Computed values

We ran WC on orthorhombic Pt₂CuGa (space group No. 47) and found that its cell volume per atom is 14.0 Å^3/atom.
We ran HSE06+D3 on trigonal HfSnS₄ (space group No. 156) (+3% uniaxial strain along [1-100]) and found that its calculated band gap is 1.99 eV.
We ran DFT (r2SCAN) on hexagonal Mn₂Ge (space group No. 194) (+0.5% biaxial strain in the (0001) plane) and found that its calculated band gap is 0.00 eV.
When orthorhombic ordered Cd₀.₇₅Zn₀.₂₅S (space group No. 38) is calculated with HISS, the calculated lowest direct band-gap energy E_dir is 2.728 eV.
When trigonal InPt₂Te₃ (space group No. 164) is calculated with DFT-PBEsol, the c33 is 82.22 GPa, the c44 is 46.65 GPa, the free-carrier plasma energy averaged over all directions is 5.945 eV, the ab-plane unscreened plasma frequency is 6.155 eV, the c-axis Drude plasma frequency is 5.502 eV and the ρ × λ (directional average) is 12.73 10⁻¹⁶ Ω m².
When rhombohedral BaCa₂I₆ (space group No. 166) (on the lattice of BaPb2I6) is calculated with rVV10, the lowest Γ-point phonon frequency excluding acoustic modes (imaginary reported as negative) is 15.14 cm-1.
We ran optB88-vdW on rhombohedral ordered CdS₀.₂Se₀.₂Te₀.₆ (space group No. 160) (+1.6% uniaxial strain along [0001]) and found that its total energy per atom referenced to zero strain is 1.155 meV atom⁻¹ and its tension-positive uniaxial stress is 0.797 GPa.
When tetragonal ordered Mg₀.₅Cd₀.₅Se (space group No. 115) (-3.6% biaxial strain in the (001) plane, other dimensions held) is calculated with WC, the calculated band gap is 1.57 eV.
When half-Heusler HfPdSn (space group No. 216) is calculated with PBEsol+DMFT, the largest local d moment surviving at long times in the paramagnet is 0.010 μ_B and the largest unscreened (instantaneous) d-shell local moment is 0.812 μ_B.
When ZrNiCuAl (space group P-3m1) is calculated with DFT-PBEsol, the lowest Γ-point phonon frequency excluding acoustic modes (imaginary reported as negative) is 125.2 cm-1, the phonon-limited basal-plane resistivity at 300 K is 25.47 micro-ohm cm, the ρ_c (phonon-limited, 300 K) is 48.64 micro-ohm cm, the electron-phonon coupling constant λ is 0.273 and the mean free path of electrons at 300 K is 5.874 nm.
When 2H-tungsten disulphide (+0.75% uniaxial strain along [11-20]) is calculated with HSE06+D3(BJ), the calculated lowest direct band-gap energy E_dir is 2.201 eV. In the lab, WS2 (P63/mmc) shows a smallest direct gap of 1.97 eV (roughly, as the A exciton's energy, at an unstated temperature, by spectroscopic ellipsometry, on exfoliated multilayer flakes).
When tetragonal Rb₂VF₄ (space group No. 139) (+1% biaxial strain in the (001) plane) is calculated with DFT (r2SCAN), the frequency of the highest optical mode at Γ in the computed cell is 485.2 cm-1, the maximum atom-resolved spin moment is 2.413 μ_B, the total energy per atom referenced to zero strain is 1.288 meV atom⁻¹ and the average in-plane normal stress (+ tensile, − compressive) is 1.171 GPa.
We ran PET-OMAD-S (machine-learned potential) on rhombohedral Ge₃Sn₆C (space group No. 160) and found that its cell volume per atom is 27.0 Å^3/atom.
When tetragonal TaAu₂Cu (space group No. 123) is calculated with DFT-PBEsol (remark: without LO-TO splitting), the highest Γ-point phonon frequency is 194 cm-1.
We ran DFT (r2SCAN) on monoclinic ZrV₅ (space group No. 10) and found that its calculated band gap is 0.00 eV.
When Hf3Al2B4 (space group R32) (+1.6% uniaxial strain along [1-100]) is calculated with DFT-PBEsol, the lowest Γ-point phonon frequency excluding acoustic modes (imaginary reported as negative) is 112.9 cm-1.
We ran LAK on trigonal HfNbN₂ (space group No. 164) (on the lattice of HfZrN2) and found that its calculated band gap is 0.00 eV.
We ran AM05 on tetragonal Au₂In (space group No. 139) (remark: without LO-TO splitting) and found that its highest Γ-point phonon frequency is 151 cm-1.
We ran DFT (r2SCAN) on VRuCoSi3 (space group R3m) (+2% biaxial strain in the (0001) plane) and found that its cell length a is 3.903 Å.
We ran DFT (r2SCAN) on LaSeF (space group P-6m2) and found that its formation enthalpy is -3.36 eV per atom.
When monoclinic cobalt digermanide (CoGe₂) (space group No. 12) is calculated with BLYP (remark: doubtful: it includes the strain energy of another functional's geometry), the total-energy difference E − E_I4/mcm is -41.52 meV atom⁻¹.
When cubic HfPdAgSn (space group No. 216) (on the lattice of HfPdAgAl) is calculated with hybrid DFT (HSE06), the lowest Γ-point phonon frequency excluding acoustic modes (imaginary reported as negative) is 122.6 cm-1.
We ran hybrid DFT (HSE06) on tetragonal CaMg₂Zn₃ (space group No. 123) and found that its bulk elastic modulus is 41 GPa.
We ran SevenNet-0 (machine-learned potential) on SrYNO (space group P4/mmm) and found that its cell volume per atom is 15.9 Å^3/atom.
When NaCl-type tin monoarsenide (at 3 GPa) is calculated with PBEsol+SOC, the electronic DOS in a window of about ±0.2 eV centered on the Fermi energy is 0.302 states/eV per atom and the mean carrier speed at the Fermi energy is 15.34 10⁵ m/s.
When trigonal BaSr₂Mg₆N₆ (space group No. 162) is calculated with vdW-DF-cx, the directionally averaged hole effective mass (harmonic mean) is 0.443 mₑ.
We ran DFT (r2SCAN) on monoclinic Ca₂Li₃Ga (space group No. 8) and found that its electronic DOS in a window of about ±0.2 eV centered on the Fermi energy is 0.539 states/eV per atom, its free-carrier plasma energy averaged over all directions is 3.040 eV and its ρ × λ (directional average) is 22.91 10⁻¹⁶ Ω m².
When HfZrN (space group Cmmm) is calculated with HISS, the cell volume per atom is 15.6 Å^3/atom.
We ran r2SCAN+D3(BJ) on trigonal ordered In₀.₅Ga₀.₅S₀.₂₅Te₀.₇₅ (space group No. 156) (-1.5% biaxial strain in the (0001) plane) and found that its calculated band gap is 0.87 eV.
We ran WC on monoclinic NaTlSe₂S (space group No. 8) and found that its electron effective mass m* is 0.23 mₑ.
We ran DFT (r2SCAN) on Ru2RhNiAl4 (space group Pmm2) (-3% uniaxial strain along [100], other dimensions held) and found that its total energy per atom referenced to zero strain is 13.79 meV atom⁻¹ and its tension-positive uniaxial stress is -11.80 GPa.
When BaLaNi2P2 (space group P-3m1) (on the lattice of BaLaNi2As2) is calculated with LDA (VWN), the electronic DOS in a window of about ±0.2 eV centered on the Fermi energy is 0.488 states/eV per atom.